Calculated properties

Formula; Symmetry; Case; Method; Remark; Result; experiment
RuCoAl2; No. 225; Mo atom occupying a Ru lattice site (MoRu), 1-in-8 replacement; GGA-PBEsol; -; "DOS near E_F (about ±0.4 eV) 0.531 states/eV per atom; spin polarisation in the vicinity of the Fermi level -8.56 %; net magnetic moment of the simulation cell (spin only) 2.601 μ_B; largest atomic spin magnetic moment 1.017 μ_B"; -
Pt2GeSi; Pmc21; -; GGA-PBEsol; -; "lattice constant a 3.655 angstrom; b-axis lattice constant 6.019 angstrom; lattice parameter c 5.656 angstrom; density ρ 13.10 g cm⁻³; mean nearest-neighbour (NN) spacing 2.436 angstrom; average distance from Pt to its 10 nearest neighbors 2.702 angstrom"; -
ordered In0.4Al0.6As; No. 8; neutral In on the Al site (InAl) (site 2 of 3), 30 atoms per supercell; HSE06@PBE; -; "theoretical largest gap near E_F 1.424 eV; theoretical HOMO-LUMO energy gap ΔE_HL 1.424 eV"; -
Be4MnRu; No. 186; neutral Ru on the Mn site (RuMn), 36 atoms per supercell; GGA-PBE; -; "DOS near E_F (about ±0.4 eV) 0.483 states/eV per atom; spin polarisation in the vicinity of the Fermi level 27.21 %; net magnetic moment of the simulation cell (spin only) 13.62 μ_B; largest atomic spin magnetic moment 2.544 μ_B"; -
Pb4SnS2Te3(11-20) slab; No. 166; t_film = 8.8 Å; r²SCAN; -; surface energy per unit area 0.20 J/m^2; -
Ni2MnGa(100) slab; No. 139; t_film = 5.6 Å; GGA-PBEsol; -; "DOS near E_F (about ±0.2 eV) 0.684 states/eV per atom; spin polarisation in the vicinity of the Fermi level -29.71 %; largest atomic spin magnetic moment 3.756 μ_B"; -
TiSnS3Se; No. 156; neutral vacant Ti site (VTi), 24 atoms per supercell; PBE+D3(BJ); -; "mean radial displacement of the defect's first coordination shell (positive outward) 0.027 angstrom; maximum atomic displacement in the host lattice 0.138 angstrom"; -
Co3Ni2Si10; No. 12; Bi atom occupying a Si lattice site (BiSi) (site 5 of 5), 1-in-30 replacement; r²SCAN; -; DOS near E_F (about ±0.4 eV) 0.203 states/eV per atom; -
dhcp Pd; P63/mmc; (0001) surface, 6.8 Å film; GGA-PBEsol; -; workfunction 5.37 eV; Pd (Fm-3m): work function 4.99 eV (value at 0 K, vacuum thermionic emission)
WIrO4(010) slab; No. 65; t_film = 13.3 Å; GGA-PBE; doubtful: it includes the strain energy of another functional's geometry; surface energy per unit area 0.97 J/m^2; -
MnSiN2; No. 33; -; r²SCAN; -; "lattice constant a 5.235 angstrom; b-axis lattice constant 6.445 angstrom; lattice parameter c 5.074 angstrom"; a = 5.248, b = 6.511, c = 5.07 Å (diffraction, on the paper's own axes)
cubic CdF2(110) slab; -; t_film = 7.7 Å; GGA-PBEsol; -; E_vac − E_VBM 7.49 eV; CdF2 (Fm-3m): ionisation energy 11.7 eV (photoemission threshold, Ar-sputtered and annealed surface, UPS)
TaAsO5; No. 129; neutral Ta self-interstitial (Ta_i), 28-atom supercell, elemental reference states; MACE-MPA-0 (machine-learned potential); -; formation energy E_f -1.02 eV; -
Ga2O3; -; (0001) slab, thickness ~9 Å, In replacing the outermost Ga atoms; HSE06@PBE; -; E_vac − E_VBM 6.65 eV; -
YTaO4(100) slab; No. 4; t_film = 5.2 Å; RPBE; doubtful: it includes the strain energy of another functional's geometry; surface energy per unit area 0.84 J/m^2; -
W2Mo; P-3m1; (10-10) surface, 7.7 Å film; GGA-PBEsol; -; "mean nearest-neighbour (NN) spacing 2.572 angstrom; extent of the slab's atomic coordinates along the surface normal 6.068 angstrom; shortest interatomic distance d_min 2.538 angstrom"; -
n = 2 Ruddlesden–Popper Sr3Ti2O7; -; Ca atom occupying a Sr lattice site (CaSr) (12-fold site), 1-in-6 replacement; GGA-PBE; -; "lattice constant a 3.923 angstrom; lattice parameter c 20.41 angstrom; average of the 12 shortest interatomic distances from the doping site 2.761 angstrom; relative change in volume per atom -0.907 %"; -
TiSiO4; No. 109; -; MACE-MPA-0+D3(BJ) (machine-learned potential); -; Debye temperature (elastic) 920.4 K; -
ordered Si0.5Ge0.5; No. 9; -; GGA-PBEsol; -; theoretical HOMO-LUMO energy gap ΔE_HL 0.158 eV; -
sulvanite-type Cu3TaSe4; -; neutral vacant Ta site (VTa), 32 atoms per supercell; r²SCAN; -; "mean radial displacement of the defect's first coordination shell (positive outward) -0.143 angstrom; maximum atomic displacement in the host lattice 0.143 angstrom"; -
L10-ordered MnGa(110) slab; -; t_film = 15.3 Å; CHGNet 0.3.0 (machine-learned potential); -; surface energy per unit area 0.75 J/m^2; -
MgGeTi2O6; No. 146; -; PBE0; -; theoretical E_gap 3.29 eV; -
Zn2SeTe; P3m1; (11-20) surface, 6.3 Å film; GGA-PBE; -; "mean nearest-neighbour (NN) spacing 2.481 angstrom; extent of the slab's atomic coordinates along the surface normal 4.726 angstrom; shortest interatomic distance d_min 2.405 angstrom"; -
TiSiC2; R3m; neutral Ti vacancy, 28-atom cell, from the pure elements; PET-OMat-S+D3(BJ) (machine-learned potential); -; formation energy E_f 7.02 eV; -